| formula | space group | system | method | volume [Å³ per atom] | lab value |
|---|---|---|---|---|---|
| VTaSc2O8 | I-4 | -3% (001) biaxial strain | DFT-PBEsol | 10 | - |
| SnNa | P4/mmm | - | DFT-PBEsol | 25 | SnNa (I41/acd): volume 29.85 Å³/atom (295 K, diffraction) |
| Sn2Ge2SeSTe2 | Pm | - | rev-vdW-DF2 | 28 | - |
| Sn2BaPAs | P4mm | at p = 1.5 GPa | DFT-PBEsol | 32 | - |
| CrMo7N8 | Pmm2 | - | DFT-PBEsol | 10 | - |
| 6H-GeC | P63mc | started as P63mc | PBE+D3(BJ) | 12 | - |
| CdZnTe2 | P-4m2 | - | DFT-PBE | 33 | - |
| SnCd3Te4 | Imma | - | DFT (r2SCAN) | 29 | - |
| TaSi3Ge4 | P-4m2 | - | PW91 | 23 | - |
| Sc3InN4 | P-6m2 | - | DFT-PBEsol | 14 | - |
| CaCl2 | P42/mnm | at 6 GPa | DFT (r2SCAN) | 25 | CaCl2 (Pnnm) at ambient pressure: volume 28.09 Å³/atom (diffraction) |
| InY2N3 | I4/mmm | - | PET-OMat-S (machine-learned potential) | 14 | - |
| NiRuGeSi | P2_1 | - | PET-OMat-S (machine-learned potential) | 13 | - |
| Si7C3 | R3m | -1.5% (0001) biaxial strain | PET-OMAD-S (machine-learned potential) | 13 | - |
| trigonal Te | P3221 | - | PBE+D3 | 33 | volume 33.99 Å³/atom (diffraction) |
| Sn2Cd3Pt3 | Pm | -1% (001) biaxial strain | DFT-PBEsol | 19 | - |
| alpha-germanium | - | - | DFT-PBE | 24 | volume 22.63 Å³/atom (298 K, diffraction) |
| TaAgCs2S4 | Fddd | uniaxially strained by +3% along [100] | PET-OMAD-S (machine-learned potential) | 32 | unstrained TaAgCs2S4 (Fddd): volume 32.40 Å³/atom (diffraction) |
| CuPt-ordered Ga2PAs | R3m | uniaxially strained by +2.4% along [0001] | GFN1-xTB (tight binding) | 23 | - |
| WS3 | P6/mmm | - | GFN1-xTB (tight binding) | 28 | - |
| 10H-silicon carbide | P3m1 | - | PET-MAD-S 1.6 (machine-learned potential) | 10 | volume 10.34 Å³/atom (diffraction) |
| AlGa5N6 | P3m1 | - | GFN1-xTB (tight binding) | 13 | - |
| AgSn | P63/mmc | - | DFT-PBEsol | 22 | - |
| Ti6ZrN7 | C2/m | +0.8% (001) biaxial strain | GFN1-xTB (tight binding) | 9 | - |